DFT results

Compound	Space group	Case	experiment	Theory	Calculated band gap E_g [eV]
wurtzite InP	-	-0.75% strain applied along the [1-100] axis	InP (P63mc): band gap 1.42 eV (nanostructure, 300 K, photoluminescence)	r²SCAN0	2.44
ordered Hf0.5Zr0.5O2	P2/c	-	-	HSE06 hybrid DFT	5.80
Ru2AgNi intermetallic	P4mm	-	-	HSE06 hybrid DFT	0.00
SnHf2SiO8	Cmmm	-	-	r²SCAN0	4.82